| Crystal | Space group | Case | measured | Functional | Result |
|---|---|---|---|---|---|
| Y5CS4 | I4/m | - | - | r2SCAN+rVV10 | shear modulus μ 67 GPa; Young's modulus of elasticity 166 GPa |
| NiAs-type PtBi | P63/mmc | (20-21) surface | - | r2SCAN | E_vac − EF 4.43 eV |
| La3TiO (lanthanum titanium oxide) | Pm-3m | - | - | PBEsol | shear modulus μ 35 GPa; Young's modulus of elasticity 90 GPa |
| CaTe3 (calcium telluride) | P-421m | - | - | r2SCAN | mass density 5.49 g/cc; decomposition energy ΔEd (compound minus competing phases) 188 meV atom⁻¹; energy of cohesion 3.00 eV per atom |
| YV3O9 | C2/c | - | - | HSE06 | computed bandgap energy 4.28 eV |
| Sc2CO | R-3m | - | - | HSE06 | computed Eg^dir 1.00 eV |
| Sc16Ge7SbSe32 | P-43m | - | - | HSEsol | computed bandgap energy 0.00 eV |
| ZnGa2SiSb4 | I-42m | - | - | HSE06 | computed Eg^dir 1.12 eV; computed band gap with SOC 0.79 eV |
| GeSiO4 | I-4 | V_O^{0} | - | r2SCAN with the RPA's correction | RPA-corrected oxygen vacancy formation energy 4.20 eV |
| SiSe | Pnma | - | - | r2SCAN+D4 | magnetization M 0.00 μ_B/atom |
| Sc2GeTe4 | C2/m | - | - | r2SCAN+rVV10 | ΔHf -0.99 eV per atom |
| Ag3AsSe4(0 1 0) | Pmn21 | - | - | the study of adsorption in HSE06+D4 (starting from r2SCAN+rVV10's structures) | HSE06-D4 adsorption energy of CO -0.31 eV |
| Mg4ZnS5 | I-4m2 | - | - | a hybrid's calculation of manganese's light (HSE06 ΔSCF on r2SCAN+U's structure, scaled to measurement) | photon energy of Mn(II) emission 2.206 eV |
| BaV3O8 (barium vanadium oxide) | P21/m | (0 0 1)-oriented surface | - | r2SCAN+U+rVV10 | specific surface energy 0.68 J/m² |
| Y2TiO5 (yttrium titanium oxide) | Cmc21 | - | - | r2SCAN | average volume per atom 14.6 Å^3/atom |
| high-temperature V3O5 | C2/c | - | V3O5 (P2/c): ordered moment 1.28 μB (for V, the largest among four V sites, at 1.5 K, by neutron diffraction, on a powder) | r2SCAN | maximum magnetic moment on an individual atom 1.43 μ_B; μ0M 0.72 T; magnitude of the spin polarization at the Fermi level 100 %; energetic preference for ferromagnetism over the lowest-lying alternative ordering 31 meV per magnetic atom |
| NiTeO4 | P21/c | - | - | r2SCAN+U+rVV10 | maximum magnetic moment on an individual atom 1.71 μ_B; μ0M 0.00 T; energetic preference for ferromagnetism over the lowest-lying alternative ordering -17 meV per magnetic atom |
| In4SeS5 | Pmmn | - | - | r2SCAN+rVV10, without spin-orbit coupling, over all directions | conduction-band effective mass 0.15 m_0 |
| Ag2CuSnS4 (silver copper tin sulfide) | I-42m | - | - | r2SCAN+rVV10 | shear modulus μ 16 GPa; Young's modulus of elasticity 45 GPa |
| BaCuTe2 (barium copper telluride) | P4/nmm | - | - | r2SCAN | ΔHf -1.08 eV per atom |
| Pd-Au compound PdAu3 | I4/mmm | - | - | r2SCAN | shear modulus μ 29 GPa; Young's modulus of elasticity 81 GPa |
| Ag3Hg2Ga3Te8 (silver mercury gallium telluride) | P-4 | - | - | HSE06 | computed Eg^dir 0.81 eV; computed band gap with SOC 0.56 eV |
| ZnGa3ON3 | P3m1 | - | - | r2SCAN+rVV10 | magnetization M 0.00 μ_B/atom |
| ScSbS3 | Pnma | - | - | r2SCAN+rVV10 | mass density 3.80 g/cc; decomposition energy ΔEd (compound minus competing phases) 1 meV atom⁻¹; energy of cohesion 4.50 eV per atom |